Task: estimate the LDA result for the (101) surface plane of Ca3Cu2O4Cl2 (I4/mmm) (7.6 Å film) (remark: doubtful: it includes the strain energy of another functional's geometry).
Answer: γ_surf 1.27 J/m²

Q: What does PBE give for the (0001) surface plane of hexagonal close-packed Y (16.7 Å film)?
A: The density of states N(E) averaged over approximately EF ± 0.2 eV is 2.200 states/eV per atom.

Q: What does PBE+D3(BJ) give for a neutral Pd self-interstitial in PdTaNbS6 (Cm) (27-atom cell)?
A: The largest host-atom relaxation distance is 0.109 Å.

Task: estimate the r2SCAN result for a neutral O self-interstitial in ordered Sn0.5Si0.5O2 (C222_1) (24-atom cell, from the pure elements).
Answer: formation enthalpy 1.64 eV

Q: What does PBEsol give for a Nb atom occupying a Ti lattice site in TiWAl6 (P4/mmm) (1 in 4)?
A: The density of states N(E) averaged over approximately EF ± 0.4 eV is 0.356 states/eV per atom.

Task: estimate the PET-OMat-S+D3(BJ) (machine-learned potential) result for a neutral vacancy on the Ca sublattice in CaSeO4 (I4_1/a) (24-atom cell, from the pure elements).
Answer: formation enthalpy 11.19 eV

Q: What does LDA give for a 2D form of MoSTe (R3m) (2 layers)?
A: The cleavage energy is 0.39 J/m².

Task: estimate the PBE result for a neutral vacancy on the O sublattice (site 4 of 4) in GeHf3O8 (C2) (24-atom cell).
Answer: average nearest-neighbor outward relaxation at the defect site -0.284 Å and largest host-atom relaxation distance 0.370 Å

Task: estimate the SCAN result for ordered Sn0.25Si0.25Ge0.5 (C2/m) (remark: doubtful: it includes the strain energy of another functional's geometry).
Answer: enthalpy of formation 0.09 eV atom⁻¹

Task: estimate the PBE0@PBE result for rock-salt RbCl (Fm-3m).
Answer: computed bandgap energy 7.10 eV
When it is measured, the band gap is 8.2 eV (rocksalt, 80 K, direct, Γ15(3/2)-Γ1 interband threshold, optical absorption).

Task: estimate the PBEsol result for YPd2Sb2 (P4/nmm).
Answer: density of states N(E) averaged over approximately EF ± 0.2 eV 0.513 states/eV per atom

Q: What does PBE+D3(BJ) give for a neutral O interstitial in WVS2Se2 (P3m1) (24-atom cell)?
A: The largest host-atom relaxation distance is 0.461 Å.

Task: estimate the PBE result for the (100) surface plane of TiAl3-type TaPd3 (5.9 Å film).
Answer: γ_surf 2.13 J/m²

Task: estimate the HSE06 result for a F atom occupying an O lattice site (next to 1 Hf and 2 Zr) in ordered Hf0.5Zr0.5O2 (I-4m2) (25% F).
Answer: computed widest DOS gap near the Fermi level EF 4.682 eV, computed HOMO-LUMO gap 0.000 eV, net μ_spin per cell 0.981 μB and largest on-site spin moment 0.705 μB

Task: estimate the HSE06@PBE result for a 2D form of SnSSe (C2/m) (2 layers).
Answer: computed bandgap energy 1.48 eV
When SnSSe (alloy, P-3m1) is measured, the band gap is 1.59 eV (nanostructure, diffuse reflectance).

Q: What does r2SCAN+rVV10 give for the (100) surface of WGe2 (I4/mmm) (8.4 Å film)?
A: The density of states N(E) averaged over approximately EF ± 0.2 eV is 0.498 states/eV per atom.

Q: What does PBEsol give for the (100) surface plane of LaAgCoGe2 (I-4m2) (8.4 Å film)?
A: The electron work function is 3.62 eV.

Task: estimate the PET-OMAD-S (machine-learned potential) result for ordered Sn0.25Si0.75S2 (C2).
Answer: volume per atom 23.4 Å³/atom

Q: What does PBE give for the (0001) surface plane of Te-I (4.0 Å film)?
A: The computed bandgap energy is 0.00 eV.
As measured, bulk Te (hexagonal, P3121) has a band gap of 0.32 eV (electrical conductivity).

Task: estimate the PBE result for the (100) surface of Hf3Ge2 (P4/mbm) (7.2 Å film).
Answer: density of states N(E) averaged over approximately EF ± 0.2 eV 1.112 states/eV per atom

Q: What does PBE give for γ-Mg2SiO4?
A: The K0 is 166 GPa.
In experiments on it, the bulk modulus is 183 GPa (spinel).

Task: estimate the PET-MAD-S 1.6 (machine-learned potential) result for a neutral P-on-Ga antisite in GaAl5P3As3 (P3m1) (48-atom cell, from the pure elements).
Answer: formation enthalpy 2.54 eV

Q: What does r2SCAN give for TiNb3C2N2 (P3m1)?
A: The enthalpy of formation is -0.86 eV atom⁻¹.

Task: estimate the PBEsol result for SrCaSn (Pnma).
Answer: enthalpy of formation -0.71 eV atom⁻¹

Q: What does PBE give for a Cd atom occupying an Al lattice site (site 1 of 3) in ordered In0.5Al0.5N (P3m1) (1 in 9)?
A: The substitution energy is 4.33 eV.

Task: estimate the PBEsol result for a neutral C interstitial in WSi2 (Immm) (under -0.5% of biaxial strain in the (100) plane, 27-atom cell, Si-rich).
Answer: formation enthalpy 4.68 eV

Task: estimate the PBEsol result for ordered PdSi0.5Ge0.5 (Pmc2_1).
Answer: enthalpy of formation -0.55 eV atom⁻¹

Q: What does PBE give for Nb2CN (R-3m) (remark: doubtful: it includes the strain energy of another functional's geometry)?
A: The enthalpy of formation is -0.82 eV atom⁻¹.

Task: estimate the LDA result for the (100) surface plane of ordered Cd0.2Zn0.8Se (I-4m2) (8.2 Å film).
Answer: CBM depth below vacuum 4.23 eV

Q: What does PBEsol give for WIrO4 (Cmmm)?
A: The lattice parameter a is 6.532 Å, the b-axis lattice constant is 6.679 Å, the cell length c is 3.011 Å, the D_calc is 11.12 g/cc, the average distance from each atom to its closest neighbor is 1.968 Å and the smallest interatomic separation is 1.930 Å.

Task: estimate the PBEsol result for a neutral vacancy on the Se sublattice in WSSe (P-6m2) (24-atom cell, from the pure elements) (remark: doubtful: it includes the strain energy of another functional's geometry).
Answer: formation enthalpy 2.72 eV

Q: What does PBE give for the (10-10) surface of W2Mo (P-3m1) (15.4 Å film)?
A: The density of states N(E) averaged over approximately EF ± 0.2 eV is 0.591 states/eV per atom.